Calculated properties

LAK predicts that GeHfO8Si2 [Pm] (remark: doubtful: it includes the strain energy of another functional's geometry) has an enthalpy of formation of -2.75 eV per atom.
optB88-vdW predicts that AsFe3 [Pm-3m] has an enthalpy of formation of 0.05 eV per atom.
SevenNet-l3i5 (machine-learned potential) predicts that Ni3Ag6Sn2Bi [P3m1] has an enthalpy of formation of 0.06 eV per atom.
optB86b-vdW gives AuLaPdSn2 [P4/nmm] (remark: doubtful: it includes the strain energy of another functional's geometry) an enthalpy of formation of -0.76 eV per atom.
DFT-LDA gives LaH2Br [R-3m] (remark: doubtful: it includes the strain energy of another functional's geometry) an enthalpy of formation of -1.32 eV per atom.
LAK gives As2Cs4Mg [R-3m] an enthalpy of formation of -0.50 eV per atom.
GGA-PBEsol gives CMn2RuZn [P4/mmm] (remark: not the ground state) an enthalpy of formation of 0.00 eV per atom.
GGA-PBEsol predicts that MgRh2S4 [Fd-3m] has an enthalpy of formation of -0.78 eV per atom.
RPA@r2SCAN gives Au2ScZn [Fm-3m] (remark: doubtful: it includes the strain energy of another functional's geometry) an enthalpy of formation of -0.60 eV per atom.
DFT-LDA gives Ge4HgIr8Li3 [I4/mmm] (remark: doubtful: it includes the strain energy of another functional's geometry) an enthalpy of formation of -0.12 eV per atom.
r²SCAN gives CdSnTe2 [R3m] an enthalpy of formation of -0.26 eV per atom.
PET-OMat-S (machine-learned potential) gives NbS4Se4W3 [Imm2] (remark: doubtful: it includes the strain energy of another functional's geometry) an enthalpy of formation of -0.74 eV per atom.
TM gives HgPb2S4Sn [C2/m] (remark: doubtful: it includes the strain energy of another functional's geometry) an enthalpy of formation of -0.43 eV per atom.
HSE gives ordered In2CS0.5Se0.5 [I-4] an enthalpy of formation of 0.11 eV per atom.
HSE gives TiMoReS6 [P3m1] (remark: doubtful: it includes the strain energy of another functional's geometry) an enthalpy of formation of -0.84 eV per atom.
N12 gives MgNbOsAl [F-43m] an enthalpy of formation of -0.31 eV per atom.
GGA-PBEsol gives UOsB4 [Cmmm] an enthalpy of formation of -0.50 eV per atom.
OFR2 gives Cu3Au-type Pt3Ti an enthalpy of formation of -0.89 eV per atom.
GGA-PBEsol gives Au8Mg3 [C2/m] an enthalpy of formation of -0.43 eV per atom.
PET-OMat-S (machine-learned potential) predicts that Rb2Pt4SeS5 [Cm] has an enthalpy of formation of -0.69 eV per atom.
WC gives Hg2MnN4P [Fmm2] (remark: doubtful: it includes the strain energy of another functional's geometry) an enthalpy of formation of -0.15 eV per atom.
rev-vdW-DF2 predicts that Cl6CsV [F-43m] (remark: doubtful: it includes the strain energy of another functional's geometry) has an enthalpy of formation of -1.47 eV per atom.
DFT-LDA predicts that ordered AgAlS0.5Te1.5 [Pc] (ordered P1 structure with 42% unlike-atom pairs) (remark: doubtful: it includes the strain energy of another functional's geometry) has an enthalpy of formation of -0.36 eV per atom.
optB86b-vdW gives Bi3Se4 [R-3m] (remark: doubtful: it includes the strain energy of another functional's geometry) an enthalpy of formation of -0.32 eV per atom. Experiment gives it a formation enthalpy of -204.5 kJ/mol (powder, 298 K, EMF of concentration cells).
GGA-PBEsol predicts that Pb3SeSn2Te4 [Imm2] has an enthalpy of formation of -0.36 eV per atom.
r²SCAN predicts that NbVF6 [Fm-3m] (remark: not the ground state) has an enthalpy of formation of -3.17 eV per atom.
GGA-PBEsol predicts that NiRhTi4 [P4/mmm] has an enthalpy of formation of -0.46 eV per atom.
GGA-PBEsol predicts that MgS [P3m1] has an enthalpy of formation of -1.42 eV per atom. When MgS (Fm-3m) is measured, the formation enthalpy is -1.79 eV/atom (298 K, thermochemical tables).
HSE gives K3MgO12Sb3Zn2 [C2] (remark: doubtful: it includes the strain energy of another functional's geometry) an enthalpy of formation of -1.58 eV per atom.
LDA+SOC gives Br4Sb4Se3Te [P3m1] (remark: doubtful: it includes the strain energy of another functional's geometry) an enthalpy of formation of -0.51 eV per atom.
rVV10 gives C6Cl2F4 [P21/c] an enthalpy of formation of -0.69 eV per atom.
r2SCAN+D3(BJ) predicts that AuGaSTe [P3m1] has an enthalpy of formation of -0.12 eV per atom.